Measurements on In0.75Ga0.25As (alloy, F-43m) find a band gap of 0.57 eV (12 K, band-to-band photoluminescence peak). Measurements on In3GaAs4 (alloy, F-43m) find a band gap of 0.57 eV (13 K, photoluminescence). According to DFT-HSE06, luzonite-type In3GaAs4 (P-43m) has a theoretical minimum direct energy gap of 0.58 eV and a bandgap calculated with spin–orbit coupling (SOC) of 0.46 eV.

At the DFT-HSE06 level, Cs3SbSe3 (P213) shows a theoretical minimum direct energy gap of 3.09 eV and a bandgap calculated with spin–orbit coupling (SOC) of 3.00 eV.

According to DFT-HSE06, Ruddlesden-Popper Sr3Cr2O7 has a theoretical minimum direct energy gap of 2.39 eV, a mass density of 5.46 g/cm^3 and an energy relative to competing phases of 37 meV per atom.

At the DFT-HSE06 level, pyrite-type zinc diselenide shows a theoretical minimum direct energy gap of 1.95 eV and a bandgap calculated with spin–orbit coupling (SOC) of 1.65 eV.

Measurements on Si0.5Ge0.5 (alloy, amorphous) find an optical gap of 1.45 eV (film, hydrogenated a-Si,Ge:H, about 50 at.% Ge, glow discharge, Tauc plot). According to DFT-HSE06, zinc blende GeSi has a theoretical minimum direct energy gap of 2.62 eV and a bandgap calculated with spin–orbit coupling (SOC) of 1.02 eV.

According to DFT-HSE06, AcBi3S6 (P21/m) has a theoretical minimum direct energy gap of 1.91 eV and a bandgap calculated with spin–orbit coupling (SOC) of 1.49 eV.

According to DFT-HSE06, YCrOSe2 (C2/m) has a theoretical minimum direct energy gap of 1.16 eV.

When Bi2GeTe4 (R-3m) is measured, the band gap is 0.18 eV. At the DFT-HSE06 level, Bi2GeTe4 (R-3m) shows a theoretical minimum direct energy gap of 1.22 eV and a bandgap calculated with spin–orbit coupling (SOC) of 0.27 eV.